formula	space group	case	method	remark	result	observed
C4H5N3O5	P-1, triclinic	-2.4% equibiaxial strain in (001)	r2SCAN+D3(BJ)	doubtful	hole effective mass (harmonic mean over directions) 3.887 m0	-
Au3Ge	Pmmn	-	WC	-	electronic density of states near the Fermi level (within about 0.4 eV) 0.279 states/eV per atom	-
cysteine (C3H7NO2S)	P2_12_12_1, orthorhombic	-	LDA	doubtful: it includes the strain energy of another functional's geometry	formation energy -0.61 eV atom⁻¹	formation enthalpy = -534 kJ/mol, or -0.395 eV per atom
AlB4NAs4	R3m, rhombohedral	P = 5 GPa	WC	doubtful	electronic density of states near the Fermi level (within about 0.2 eV) 0.127 states/eV per atom	-
AgPSe2	R-3m, rhombohedral	-	r²SCAN	-	formation energy 0.06 eV atom⁻¹	-
VPt3	Pmmn, orthorhombic	-	PBEsol	-	electronic density of states near the Fermi level (within about 0.2 eV) 0.888 states/eV per atom	-
CsRbPdGe2	P-6m2, hexagonal	-	PBEsol	-	formation energy -0.03 eV atom⁻¹	-
ordered Pb2CdTe0.5S0.5Se2	C2, monoclinic	(100) in-plane biaxial strain of +1.6%, no out-of-plane cell relaxation	HSE06	-	calculated lowest direct bandgap 1.244 eV	-